First-principles data

At the DFT-LDA level, GeTaCSn (space group R3m) shows an atomic volume of 18.6 Å^3/atom.
According to rev-vdW-DF2, WC-type tantalum(III) nitride has an atomic volume of 10.7 Å^3/atom. When it is measured, the volume is 10.78 Å³/atom (diffraction).
According to DFT (r2SCAN), LiBiHfTiO<sub>6</sub> (space group F-43m, cubic) (at 6 GPa) has an atomic volume of 12.0 Å^3/atom.
According to DFT-LDA, PbSn<sub>4</sub>S<sub>5</sub> (space group I4/mmm, tetragonal) has an atomic volume of 23.4 Å^3/atom.
According to PET-MAD-S 1.6 (machine-learned potential), NbRhCoAg (space group Pmmm) (+1% biaxial strain in the (001) plane) has an atomic volume of 14.5 Å^3/atom.
At the DFT-LDA level, HfSi<sub>3</sub>C<sub>2</sub>Ge<sub>2</sub> (space group P3m1, trigonal) shows an atomic volume of 14.8 Å^3/atom.
At the PET-OMat-S (machine-learned potential) level, NiPtCuAl (space group F-43m, cubic) shows an atomic volume of 13.1 Å^3/atom.
At the SCC-DFTB (tight binding) level, BC8 elemental silicon shows an atomic volume of 18.5 Å^3/atom. Measurements on it find a volume of 18.26 Å³/atom (diffraction).
At the rSCAN level, zinc blende indium monophosphide shows an atomic volume of 25.6 Å^3/atom. In the lab, InP (F-43m) shows a volume of 25.03 Å³/atom (diffraction).
At the MACE-MPA-0 (machine-learned potential) level, Ag2AlBZrO6 (space group R3m) shows an atomic volume of 13.2 Å^3/atom.
According to MACE-MPA-0 (machine-learned potential), Cu<sub>2</sub>SeP (space group R-3m, rhombohedral) has an atomic volume of 15.8 Å^3/atom.
According to revPBE, Pb2ZrGeO6 (space group Amm2) (-2.4% biaxial strain in the (100) plane) has an atomic volume of 14.0 Å^3/atom.
According to optB88-vdW, CaCdBiF (space group P4/nmm) has an atomic volume of 22.6 Å^3/atom.
At the rev-vdW-DF2 level, ScInN2 (space group Cmmm) shows an atomic volume of 12.3 Å^3/atom.
At the PET-OMat-S (machine-learned potential) level, ordered Sc<sub>0.875</sub>In<sub>0.125</sub>N (space group P2/m, monoclinic) shows an atomic volume of 11.7 Å^3/atom.
According to PBE+U, K<sub>3</sub>CuFeO<sub>4</sub> (space group Cmcm, orthorhombic) has an atomic volume of 17.6 Å^3/atom.